{"formula": "CaZn5", "sg": "P6/mmm", "xc": "PBEsol", "volume [Å³/atom]": 17}
{"formula": "TaNbP2", "sg": "Imm2", "xc": "PET-OMAD-S (machine-learned potential)", "volume [Å³/atom]": 16}
{"formula": "Pb2ZrSnO6", "sg": "P4mm, tetragonal", "xc": "SevenNet-l3i5 (machine-learned potential)", "volume [Å³/atom]": 15}
{"formula": "CaCu5-type SrCu5", "sg": "P6/mmm", "case": "-3% biaxial strain in the (0001) plane", "xc": "r²SCAN", "volume [Å³/atom]": 15, "lab value": "unstrained SrCu5 (P6/mmm): volume = 16.21 Å³/atom (diffraction)"}
{"formula": "GeSi5N8", "sg": "Pm, monoclinic", "case": "(001) in-plane biaxial strain of +2%", "xc": "MACE-MPA-0+D3(BJ) (machine-learned potential)", "volume [Å³/atom]": 11}
{"formula": "Nb2GeC", "sg": "P3m1, trigonal", "xc": "PBE", "volume [Å³/atom]": 17}
{"formula": "MnCoPdNi", "sg": "Pmmm, orthorhombic", "case": "(001) in-plane biaxial strain of -1%", "xc": "MACE-MPA-0 (machine-learned potential)", "volume [Å³/atom]": 13}
{"formula": "Ti3PtSi4", "sg": "Pm, monoclinic", "case": "(001) in-plane biaxial strain of +1%", "xc": "PBEsol", "volume [Å³/atom]": 15}
{"formula": "InGaAsSb", "sg": "Cm", "xc": "r²SCAN", "volume [Å³/atom]": 29}
{"formula": "tetragonal SrZrO3", "sg": "I4/mcm, tetragonal", "case": "+0.8% [001] uniaxial strain", "xc": "rigid-ion Morse (force field)", "volume [Å³/atom]": 14, "lab value": "unstrained SrZrO3 (Pnma): volume = 13.79 Å³/atom (diffraction)"}
{"formula": "Ba2NdIn", "sg": "Fm-3m, cubic", "xc": "MACE-MPA-0 (machine-learned potential)", "volume [Å³/atom]": 40}
{"formula": "epsilon-HFeO2", "xc": "SevenNet-0 (machine-learned potential)", "volume [Å³/atom]": 9, "lab value": "volume = 8.19 Å³/atom (diffraction)"}
{"formula": "Zn2SnSiO6", "sg": "R3, rhombohedral", "case": "(0001) in-plane biaxial strain of -2.4%", "xc": "PBE", "volume [Å³/atom]": 10}
{"formula": "LiRh3Co2O8", "sg": "R3m", "xc": "PBE+U", "volume [Å³/atom]": 11}
{"formula": "δ-WN", "xc": "PBEsol", "volume [Å³/atom]": 10, "lab value": "volume = 10.23 Å³/atom (diffraction)"}
{"formula": "NbSTe", "sg": "P3m1", "xc": "PBE+D3(BJ)", "volume [Å³/atom]": 22}